Computed values

Compound & Symmetry & Case & Functional & Result & experiment \\
\hline
Ir2ZnGa intermetallic & No. 139 & - & MS-B86bl & density of electronic states g(E) within roughly 0.4 eV on either side of the Fermi level 0.306 states/eV per atom & - \\
MoCo2B2 & I4/mmm & - & RPA@r²SCAN & formation enthalpy -0.22 eV per atom & - \\
Ba3PtO4 & I4/mmm & +1% biaxial strain in the (001) plane, other dimensions held & DD-r²SCANH & calculated minimum vertical band gap 3.726 eV & - \\
Pd & - & - & SCAN & V/N 14.9 Å^3/atom & volume 14.75 Å³/atom (diffraction) \\
cesium thallium mercury sulfide (CsTlHgS2) & No. 13 & - & PBEsol & CBM effective mass 0.37 m₀ & - \\
Ta2Ti3CN4 & P-6m2 & - & PBEsol & calculated Eg 0.00 eV & - \\
NbTiS3Te & No. 156 & - & HSE06+D3(BJ) & formation enthalpy -1.17 eV per atom & - \\
silver zinc iodide (Ag2ZnI4) & No. 111 & - & r2SCAN & lowest optical phonon frequency at Γ (imaginary shown as negative) 25.91 cm⁻¹; ⟨ε∞⟩ 4.341; long-wavelength refractive index n∞ averaged over polarisation directions 2.084; optical anisotropy Δn (ne − no) 0.018 & - \\